{"formula": "chalcopyrite zinc silicon diphosphide", "case": "Pb dopant on a Si site (Pb_Si), doped with 10% lead", "xc": "DFT-HSE06", "calculated widest gap near the Fermi level [eV]": 2.059, "calculated gap between filled and empty levels [eV]": 2.059, "observed": "undoped ZnSiP2 (I-42d): band gap = 2.13 eV (77 K, pseudodirect, possibly indirect or defect-related; E perpendicular to c, absorption)"}
{"formula": "monoclinic calcium pyroselenite", "sg": "C2/c", "xc": "mBEEF", "calculated widest gap near the Fermi level [eV]": 4.109, "calculated gap between filled and empty levels [eV]": 4.109}
{"formula": "2H-gallium monoarsenide", "case": "W dopant on a Ga site (W_Ga), 1 out of 24", "xc": "DFT-HSE06", "remark": "doubtful: the k-mesh, or the interpolation on it, may be too coarse", "calculated widest gap near the Fermi level [eV]": 1.140, "net spin moment of the cell [μB]": 3, "largest spin moment on one atom [μB]": 1.661, "observed": "undoped GaAs (zincblende, F-43m): band gap = 1.42 eV (297 K, earlier measurement quoted from literature)"}
{"formula": "rhombohedral K2SrCr2O8", "sg": "R-3m", "xc": "DSH", "calculated widest gap near the Fermi level [eV]": 6.470, "calculated gap between filled and empty levels [eV]": 6.470}